First-principles data

- PdNi<sub>3</sub>Au<sub>3</sub>In<sub>3</sub> (space group P3m1, no. 156), -2.4% biaxial strain in the (0001) plane: PET-OMat-S (machine-learned potential) volume 17.3 Å³/atom
- Fe<sub>2</sub>Co<sub>9</sub>Pd (space group P3m1, no. 156), +2% uniaxial strain along [0001]: PBEsol volume 11.1 Å³/atom
- La<sub>4</sub>FeCuCo<sub>2</sub>Ge<sub>8</sub> (space group Cm, no. 8), -1.5% biaxial strain in the (001) plane: PBEsol volume 18.6 Å³/atom
- Pb2ZnSTe2 (space group I4/mmm): PBEsol volume 29.4 Å³/atom
- ZrSnPt<sub>3</sub>Se<sub>10</sub> (space group P3m1, no. 156): GFN1-xTB (tight binding) (remark: doubtful: it relaxed to a cell whose proportions differ from the given one's by over 8%) volume 20.0 Å³/atom
- L21 Ni<sub>2</sub>CuSn, +1% uniaxial strain along [110]: HSE03 volume 13.1 Å³/atom; vs experiment: unstrained Ni2CuSn (Fm-3m): volume 13.05 Å³/atom (diffraction)
- In<sub>3</sub>Al<sub>2</sub>As<sub>2</sub>Sb<sub>3</sub> (space group Cm, no. 8): PET-OMAD-S (machine-learned potential) volume 29.6 Å³/atom
- Sc<sub>2</sub>FeIn (space group P4/mmm, no. 123): r²SCAN volume 18.6 Å³/atom
- Ca<sub>2</sub>TiO<sub>4</sub> (space group P4<sub>1</sub>22, no. 91), +1% uniaxial strain along [001]: PBEsol volume 13.4 Å³/atom
- IrRhGa<sub>4</sub> (space group P4/mmm, no. 123): MS-B86bl volume 16.8 Å³/atom
- MgCu2-type NpNi<sub>2</sub>: rVV10 volume 15.1 Å³/atom; vs experiment: volume 14.90 Å³/atom (diffraction)
- PbHg<sub>5</sub>Se<sub>6</sub> (space group C2/m, no. 12): r²SCAN volume 25.6 Å³/atom
- La<sub>2</sub>AgAs<sub>2</sub>O (space group C2/m, no. 12), +0.8% uniaxial strain along [001]: PBEsol volume 21.7 Å³/atom
- RbUO<sub>3</sub>Cl (space group P2<sub>1</sub>/m, no. 11), +2% uniaxial strain along [100]: PBEsol+SOC volume 20.9 Å³/atom; vs experiment: unstrained RbUO3Cl (P21/m): volume 20.88 Å³/atom (296 K, diffraction)
- Li<sub>3</sub>Dy (space group Fm-3m, no. 225): MACE-MPA-0 (machine-learned potential) volume 23.8 Å³/atom
- Mn<sub>2</sub>Hg<sub>2</sub>STe<sub>3</sub> (space group R3m, no. 160): r²SCAN (remark: not the ground state) volume 31.3 Å³/atom
- GeC (space group P3m1): r²SCAN volume 13.0 Å³/atom
- WCo<sub>3</sub> (space group Pm-3n, no. 223), spins ferromagnetic: r²SCAN volume 11.8 Å³/atom; vs experiment: WCo3 (P63/mmc): volume 11.69 Å³/atom (diffraction)
- Pb<sub>2</sub>Cd<sub>2</sub>STe<sub>3</sub> (space group C2/m, no. 12): MACE-MPA-0 (machine-learned potential) volume 30.0 Å³/atom
- krypton (space group P6<sub>3</sub>/mmc, no. 194), -1% uniaxial strain along [1-100]: SevenNet-0+D3(BJ) (machine-learned potential) volume 51.7 Å³/atom
- Cs<sub>2</sub>Na<sub>2</sub>HfSe<sub>4</sub> (space group C222, no. 21): MACE-MPA-0 (machine-learned potential) volume 38.4 Å³/atom
- Mg<sub>2</sub>Pd<sub>2</sub>TeSeO<sub>12</sub> (space group C2, no. 5): r2SCAN+rVV10 volume 10.7 Å³/atom
- Hf<sub>2</sub>Nb<sub>2</sub>C<sub>3</sub> (space group C2/m, no. 12): PBEsol volume 13.1 Å³/atom
- dicobalt phosphide (space group Fm-3m, no. 225): HSE06 volume 10.9 Å³/atom; vs experiment: Co2P (Pnma): volume 10.92 Å³/atom (diffraction)